Computed values

| crystal | space group | case | theory | remark | calculated band-gap energy [eV] | measured |
|---|---|---|---|---|---|---|
| La2Ni(110) | C2/m | 14.0 Å film | HSE06 hybrid DFT | - | 0.0 | - |
| CaMg2P2O8(10-11) | P-3 | 3.8 Å film | HISS | - | 7.1 | - |
| Si2CGe | Fmm2 | (110) surface, 8.1 Å film | HSE06 hybrid DFT | - | 0.3 | - |
| NiIrCu12 | P-1 | - | vdW-DF3-opt1 | - | 0.0 | - |
| Fr2ThI6(10-10) | P-3m1 | 21.8 Å film | HISS | - | 4.4 | - |
| Au2SnBi | P-6m2 | - | MS-PBEl | - | 0.0 | - |
| In2Al3As4Bi | I-4m2 | - | SCAN | - | 0.5 | - |
| Ga8Te5SeS2 | Pm | - | DFT-LDA | - | 0.6 | - |
| V7W2Mo2 | C2/m | (100) surface, 5.4 Å film | r2SCAN+SOC | - | 0.0 | - |
| FeCoPd2(100) | I4/mmm | 3.7 Å film | PBEsol+DMFT | - | 0.0 | - |
| HfTi3Pd4In2Sb2 | C2 | - | HSE06 hybrid DFT | - | 0.7 | - |
| Nb6Cu7(10-11) | R-3m | 12.6 Å film | HISS | - | 0.0 | - |
| InLaGa | P-62m | - | WC | - | 0.0 | - |
| NiAgCu4 | P-3m1 | (11-20) surface, 7.8 Å film | HISS | - | 0.0 | - |
| NbWMo2(100) | Immm | 11.1 Å film | MS-B86bl | - | 0.0 | - |
| ZnInNO(100) | Pca21 | 8.8 Å film | DFT (PBEsol) | - | 0.5 | - |
| Li2TlAsI6 | - | (11-20) film, about 11 Å thick (on the ordered crystal's own axes), with Br for the outermost I | HSE06 hybrid DFT | doubtful: a label or description may not fit the structure that was computed | 2.4 | - |
| monoclinic molybdenum ditelluride | - | - | HSE06+D3(BJ) | - | 0.0 | MoTe2 (P21/m): band gap = 0.01 eV (film, 1 layer, Arrhenius fit of resistance near charge neutrality) |
| IrCu | - | (110) film, about 8 Å thick ({110} on the underlying tetragonal axes), with Ni for the outermost Cu | HSE06 hybrid DFT | - | 0.0 | - |
| Hf4C2SiGe(11-20) | P-6m2 | 8.1 Å film | r2SCAN+D3(BJ) | - | 0.0 | - |
| Sr4Mg3Zn2 | C2/m | - | HSE06 hybrid DFT | - | 0.0 | - |
| MgIr2Sn2 | P-3m1 | (11-20) surface, 8.9 Å film | TM | - | 0.0 | - |
| Hf3PtS4Te4 | P2/m | two-dimensional (2D) nanosheet, 1 layer | HSE06+D3(BJ) | - | 0.0 | - |
| MnAu2Ag6 | C2/m | (100) surface, 11.7 Å film | HSE06 hybrid DFT | - | 0.0 | - |
| Cu12Al3Sn | P-6m2 | - | DFT (PBEsol) | - | 0.0 | - |
| antifluorite lithium sulfide(110) | - | 16.0 Å film | DFT (PBEsol) | - | 3.4 | - |
| Au3AgSn3(0001) | R-3 | 11.5 Å film | HISS | - | 0.0 | - |
| CuAgZnBr4 | P222 | - | DSH | - | 4.1 | - |
| P2WO8 | P-3m1 | two-dimensional (2D) nanosheet, 2 layers | r2SCAN meta-GGA | - | 2.0 | - |
| ScInN2(100) | Pmma | 11.3 Å film | HISS | - | 1.1 | - |
| SrCuBiS3(010) | P21/m | 3.9 Å film | PBEsol+D3(BJ) | - | 1.6 | - |
| LaYAsSb(11-20) | R3m | 10.8 Å film | AM05 | - | 0.0 | - |